First-principles data

We ran r²SCAN on BaPd(CN)4 (P4/mmm) and found that its density is 2.69 g/cc and its cohesive energy E_c is 5.75 eV/atom. We ran r²SCAN on PbCu2O3 (C2/c) and found that its density is 7.79 g/cc, its energy above the convex hull of competing phases is 38 meV per atom and its cohesive energy E_c is 4.08 eV/atom. When KMgAlP2 (#119) is calculated with LAK, the ΔE_f is -0.8 eV/atom. When BaFe2Se2S2 (Cm) is calculated with r²SCAN, the net magnetic moment μ is 0.0 μB/atom. We ran r²SCAN on RuRh2AgZn4 (#139) and found that its bulk modulus B_0 is 178 GPa. We ran r2SCAN+rVV10 on Li2CrCl4 (#65) and found that its net magnetic moment μ is 0.0 μB/atom. When CuPdO2 (#98) is calculated with r²SCAN, the calculated min. direct gap is 0.94 eV. When CoB2O4 (#82) is calculated with r²SCAN, the cell volume per atom is 8 Å3/atom. We ran r²SCAN on EuZnSbH (#129) and found that its largest atomic magnetic moment is 6.66 μB, its magnetization is 1.01 T, its absolute spin polarisation at the Fermi level is 81 % and its energy gain of the FM state over the most stable alternative spin configuration is 6 meV per magnetic atom. In the lab, MoCoB (Pnma) shows a volume of 10.39 Å³/atom (diffraction). We ran RPBE on MoCoB (#62) (compare: mixture) and found that its RPBE equilibrium volume is 10.39 Å3/atom and its energy of formation E_f at the RPBE level is -0.423 eV/atom. We ran r²SCAN on MgTiF6 (R-3) and found that its calculated min. direct gap is 5.35 eV. In the lab, MgAl2H8 (P-3m1) shows a formation enthalpy of -80.33 kJ/mol (powder, Calvet microcalorimetry). When MgAl2H8 (#5) (spin-unpolarized) is calculated with vdW-DF-cx, the ΔE_f is 0.0 eV/atom. We ran r²SCAN on Hf2ICl5 (#38) and found that its cell volume per atom is 31 Å3/atom. We ran r2SCAN+rVV10 on TlSbSe2 (#11) and found that its bulk modulus B_0 is 31 GPa. When BaNiS2 (P4/nmm) is measured, the density is 4.94 g/cm³ (tetragonal, single crystal, directly measured density). We ran r2SCAN+rVV10 on BaNiS2 (#129) and found that its density is 4.93 g/cc, its energy above the convex hull of competing phases is 5 meV per atom and its cohesive energy E_c is 4.78 eV/atom. When KVF6 (#148) is calculated with r2SCAN+U, the ΔE_f is -3.0 eV/atom. When GeP2S (#31) is calculated with HSE06, the calculated min. direct gap is 1.36 eV. We ran derived from the RPA on formation and cohesion (on PBEsol's orbitals) on WC-type NbN and found that its RPA formation energy per N atom is -2.42 eV. We ran r2SCAN+D4 on YOBr (#139) and found that its cell volume per atom is 23 Å3/atom. We ran r²SCAN on MgNiGeO4 (#74) and found that its ΔE_f is -2.0 eV/atom. We ran r²SCAN on CsNa2TaSe4 (#121) and found that its cell volume per atom is 33 Å3/atom. We ran r²SCAN on Ba2CaZr2O7 (Cmc21) and found that its ΔE_f is -3.4 eV/atom. When LiGaSiO4 (R3) is measured, the volume is 11.64 Å³/atom (diffraction). When LiGaSiO4 (#82) is calculated with PBE, the cell volume per atom is 12 Å3/atom. We ran r2SCAN+U+rVV10 on MnW2I8 (#12) (remark: the magnetic order is undecided) and found that its largest atomic magnetic moment is 4.49 μB and its magnetization is 0.00 T. We ran r²SCAN on Mn2FeZn (#129) and found that its calculated bandgap is 0.0 eV. We ran r²SCAN on CaNiSi3 (Cmmm) and found that its density is 3.65 g/cc, its energy above the convex hull of competing phases is 7 meV per atom, its cohesive energy E_c is 4.64 eV/atom and its total density of states (TDOS) at E_F is 0.28 per eV per atom. When LiBiO2 (P4mm) is calculated with r2SCAN+rVV10, the net magnetic moment μ is 0.0 μB/atom. When Cs3Mn2Fe4As6 (#71) is calculated with r²SCAN, the energy above the convex hull of competing phases is 7 meV per atom and the total density of states (TDOS) at E_F is 0.32 per eV per atom. We ran r²SCAN on ReFeP (#189) (spin-unpolarized) and found that its modulus of rigidity (G) is 166 GPa and its Young's modulus (Y) is 424 GPa. When CaMg9O10 (#47) is calculated with r²SCAN, the r2SCAN electronic dielectric constant is 3.10. When Li3V2O5 (P-1) is calculated with r2SCAN+U, the density is 3.91 g/cc and the energy above the convex hull of competing phases is 30 meV per atom. We ran r²SCAN on BaSrCuNbO6 (#216) and found that its density is 6.26 g/cc and its cohesive energy E_c is 5.66 eV/atom.